Simulation summary

hybrid DFT (HSE06) predicts that PbAlO₄B [#62] has a calculated E_gap of 4.2 eV.

In the lab, ZrSiO4 (I41/amd) shows a band gap of 7.1 eV (estimate from synchrotron-excited luminescence spectra). PBE0 predicts that ZrSiO₄ (zirconium(IV) silicate) [#141] (r2SCAN-optimized structure) has a calculated E_gap of 7.2 eV.

QSGW predicts that In₂BP₃O₁₂ [#176] (r2SCAN-optimized structure) has a calculated E_gap of 9.0 eV.

Experiment gives CsGdCdSe3 (Cmcm) a band gap of 2.54 eV (single crystal, (001) face). TASK gives CsGdCdSe3 [Cmcm] (on the r2SCAN+rVV10 structure) a calculated E_gap of 3.3 eV.